Simulation summary

## Al<sub>3</sub>PAs<sub>2</sub> (Imm2), fixed Ga<sub>3</sub>PAs<sub>2</sub> cell
DFT-PBE results
remark: doubtful
electron effective mass m*: 0.33 m0

## MoSe2, sheet
DFT-PBEsol results
EA: 3.76 eV

## YGa<sub>3</sub>O<sub>6</sub> (R3)
MACE-MPA-0+D3(BJ) (machine-learned potential) results
volume: 10.9 Å³ per atom

## Fe2P-type BaCl<sub>2</sub>
DFT (LDA) results
calculated direct band gap: 4.306 eV

## NaLiClBr (R3m), pressure: 1 GPa
DFT-PBE results
volume: 21.2 Å³ per atom

## MgCl<sub>2</sub> (Pmma)
PET-OMat-S+D3(BJ) (machine-learned potential) results
volume: 22.5 Å³ per atom
experiment: MgCl2 (P-3m1): volume 22.68 Å³/atom (diffraction)

## Mg<sub>2</sub>GaVP<sub>4</sub> (I-4), under biaxial strain of +1% in the (100) plane
DFT-r2SCAN results
E<sub>strained</sub> − E<sub>unstrained</sub>: 1.026 meV atom⁻¹
direction-averaged in-plane stress σ<sub>ip</sub> (positive for tension): 0.742 GPa

## ZrGeO<sub>4</sub> (R-3m), +3.6% shear deformation between [1-100] and [0001]
DFT-r2SCAN results
remark: doubtful
directionally averaged hole effective mass (harmonic mean): 2.485 m0

## TiCrSb<sub>2</sub> (P-3m1)
SevenNet-l3i5 (machine-learned potential) results
E<sub>form</sub>: -0.24 eV/atom

## Ti<sub>2</sub>MoFe (P2/m)
DFT-r2SCAN results
remark: doubtful
net magnetic moment μ: 0.12 μ_B/atom

## InBr, two-dimensional crystal
PET-OMat-S (machine-learned potential) results
average two-dimensional elastic modulus E<sub>2D</sub>: 13.13 N/m

## beta-Si<sub>3</sub>N<sub>4</sub>, under biaxial strain of +2.25% in the (11-20) plane
GFN1-xTB (tight binding) results
electron effective mass m*: 1.39 m0
experiment: Si3N4 (amorphous): electron mass 0.5 m_e (film, approximate value)

## InP (P6<sub>3</sub>mc), fixed InAs cell
PET-OMat-S+D3(BJ) (machine-learned potential) results
remark: without LO-TO splitting
ω<sub>max</sub>(Γ): 280 cm^-1
experiment: InP (F-43m): highest zone-centre phonon 304 cm⁻¹ (at room temperature, by Raman scattering, on a single crystal)

## Ca2TiSiO6 (P4/mmm), +1% uniaxial strain along [110], other dimensions held
DFT-PBEsol results
E<sub>strained</sub> − E<sub>unstrained</sub>: 1.040 meV atom⁻¹
uniaxial stress (+ tensile, − compressive): 3.701 GPa

## rocksalt LiCl (Fm-3m)
SevenNet-0 (machine-learned potential) results
K<sub>0</sub>: 42 GPa
experiment: bulk modulus 29.68 GPa (298 K, isothermal)

## Mg<sub>2</sub>Br<sub>3</sub>I (P3m1), pressure: 3 GPa
HSE06@PBE results
calculated E<sub>g</sub>: 4.09 eV

## B1 AlN, under biaxial strain of -3% in the (110) plane
CHGNet 0.3.0 (machine-learned potential) results
E<sub>strained</sub> − E<sub>unstrained</sub>: 25.52 meV atom⁻¹
direction-averaged in-plane stress σ<sub>ip</sub> (positive for tension): -18.22 GPa

## Fe<sub>2</sub>O<sub>3</sub> (R-3c), under biaxial strain of +1.6% in the (0001) plane, other dimensions fixed
rigid-ion Morse (force field) results
E<sub>strained</sub> − E<sub>unstrained</sub>: 8.085 meV atom⁻¹
direction-averaged in-plane stress σ<sub>ip</sub> (positive for tension): 8.210 GPa

## Mn<sub>7</sub>FeNi<sub>8</sub> (Fmmm), under uniaxial strain of +0.5% in the [100] direction
DFT-PBE results
volume: 12.3 Å³ per atom

## Si<sub>2</sub>P<sub>2</sub>O (I4/mmm)
DFT-PBE results
volume: 19.4 Å³ per atom

## CrTiN<sub>2</sub> (P4/mmm), under uniaxial strain of +1.2% in the [001] direction
DFT-r2SCAN results
calculated E<sub>g</sub>: 0.00 eV

## Cu<sub>2</sub>InGaO<sub>4</sub> (C2/m)
DFT-PBEsol results
remark: without LO-TO splitting
ω<sub>max</sub>(Γ): 680 cm^-1

## wurtzite ZnO (P63mc), -0.75% uniaxial strain along [11-20]
DFT-PBEsol results
lowest zone-center optical phonon frequency (negative if imaginary): 87.37 cm^-1

## ScTaO<sub>4</sub> (Cmc2<sub>1</sub>), under biaxial strain of +2% in the (001) plane
DFT-PBEsol results
cell parameter a: 3.793 Å
cell parameter along the b axis: 15.99 Å
length of lattice vector c: 5.139 Å
density ρ: 6.177 g/cm³
mean nearest-neighbor separation: 1.966 Å
smallest first-neighbour distance of scandium: 2.068 Å

## MgSnO<sub>2</sub> (P4mm)
HSE06@PBE results
calculated direct band gap: 2.928 eV

## Ru<sub>5</sub>Cu<sub>3</sub> (Im-3m), pressure: 6 GPa
DFT-PBEsol results
net magnetic moment μ: 0.37 μ_B/atom

## GeHfO<sub>3</sub> (Amm2), pressure: 6 GPa
DFT-PBE results
cell parameter a: 3.985 Å
cell parameter along the b axis: 5.762 Å
length of lattice vector c: 5.953 Å
density ρ: 7.267 g/cm³
mean nearest-neighbor separation: 1.960 Å
smallest first-neighbour distance of oxygen: 1.916 Å

## HfMoZrWO8 (P2)
DFT (LDA) results
net magnetic moment μ: 0.22 μ_B/atom

## ReSSe (P-3m1)
optB88-vdW results
K<sub>0</sub>: 46 GPa

## GeSn<sub>2</sub>N<sub>4</sub> (Pm)
DFT-PBEsol results
volume: 14.8 Å³ per atom

## Rb<sub>2</sub>ClBr (P4/mmm), under biaxial strain of +1.5% in the (001) plane
DFT-PBE results
lowest zone-center optical phonon frequency (negative if imaginary): 34.10 cm^-1
mean electronic dielectric constant ε<sub>∞</sub>: 2.669
directionally averaged long-wavelength refractive index: 1.634
birefringence Δn (n<sub>e</sub> − n<sub>o</sub>): -0.009

## NiAs<sub>2</sub>V<sub>2</sub>O<sub>8</sub> (P2<sub>1</sub>/c)
DFT-r2SCAN results
maximum spin magnetic moment on a single atom: 2.600 μ_B